Co3V in Pm-3m, No. 221, Pd(Co), 1 out of 24 | DFT-r2SCAN | energy of substitution 0.29 eV
CrInCuS4 in Imma, No. 74, neutral Cr(i), 28-site supercell, all Δμ = 0 relative to the elemental phases | rVV10 (remark: doubtful: it includes the strain energy of another functional's geometry) | formation enthalpy -0.76 eV
Zr6GaBi2 in P-62m | DFT-PBEsol | formation energy per atom -0.50 eV/atom
ZrSe2 in R-3m, sheet, 1 layer | DFT (LDA) | electron affinity 5.39 eV [experiment: ZrSe2 (P-3m1): electron affinity = 5.02 eV ((001) face, photoemission threshold minus known band gap)]
Fe4Mn3 in C2/m, No. 12 | DFT-PBEsol | formation energy per atom 0.07 eV/atom
MoV3(110) in Cmcm, No. 63, slab thickness = 14.6 Å | OFR2 | work function φ 4.05 eV
RuFe3Y2As2P2 in C2, No. 5 | DFT (LDA) | DOS within ~0.4 eV of EF 0.587 states/eV per atom
Zr2Lu2O7(110) in C2/m, No. 12, slab thickness = 5.4 Å | HISS | VBM depth below vacuum 8.14 eV
NiCoAs in Pnma, No. 62, neutral As(Co), 24-site supercell, all Δμ = 0 relative to the elemental phases | MACE-MPA-0 (machine-learned potential) | formation enthalpy 2.15 eV
InGa4P5 in R3m, (11-20) surface, 3.9 Å film | DFT-HSE06 | electron affinity 3.45 eV
InZr4GeN2 in P-6m2, No. 187 | vdW-DF-cx | DOS within ~0.4 eV of EF 0.450 states/eV per atom
BiScS3(100) in P2_1/m, No. 11, slab thickness = 12.2 Å | DFT-HSE06 | computed direct gap Eg,dir 1.596 eV
TiSiO4 in P63mc, neutral Ti vacancy, 36-atom cell | DFT-HSE06 (remark: doubtful) | computed width of the largest electronic gap close to EF 2.460 eV | computed E_LUMO − E_HOMO 2.460 eV | net spin magnetic moment per cell 2 μ_B | maximum site-projected spin moment 0.729 μ_B
Zn7PtSr2 in P-4m2, No. 115, neutral Vac(Zn) (site 5 of 5), 30-site supercell, all Δμ = 0 relative to the elemental phases | WC (remark: doubtful: it includes the strain energy of another functional's geometry) | formation enthalpy 0.93 eV
In8Se3S in Cm, No. 8 | PET-MAD-S 1.6 (machine-learned potential) | Γ-point frequency of the computational cell's topmost phonon branch 170.5 cm^-1 | ΔE_mix vs. Cmcm In2Se and Cmcm In2S 2.526 meV per atom
W4VO12 in I4/mmm, No. 139 | DFT-r2SCAN | lattice constant a 7.528 angstrom | c lattice constant 7.263 angstrom
Sb8Se3 in C2/m, S substituting for Se (3-fold site), 1 in 9 | DFT (LDA) (remark: doubtful: it includes the strain energy of another functional's geometry) | energy of substitution -0.06 eV
NaO2Cl(100) in C2/c, No. 15, slab thickness = 8.7 Å | DFT-PBEsol | VBM depth below vacuum 5.18 eV
In2Ni6N in Fm-3m, No. 225, Sn(In), 1 out of 8 | MACE-MPA-0 (machine-learned potential) | energy of substitution -0.13 eV
MnCaF6 in P312, No. 149, La(Ca), 1 out of 6 | r2SCAN+rVV10 | net spin magnetic moment per cell 19 μ_B | maximum site-projected spin moment 2.723 μ_B
lead(II) oxide(100) in P2_12_12_1, No. 19, slab thickness = 7.9 Å | GAM | electron affinity 2.70 eV
SnPbSSe in P2_1/m, No. 11, neutral S(Pb), periodic cell with 32 atoms | DFT-PBEsol | computed E_LUMO − E_HOMO 0.000 eV
MnK2GeF6 in R-3, No. 148, Al(Ge), 1 out of 4 | r2SCAN+rVV10 (remark: doubtful: it includes the strain energy of another functional's geometry) | energy of substitution -3.26 eV
ZnCaAs in C2/m, No. 12 | DFT-HSE06 | electron effective mass 0.37 m₀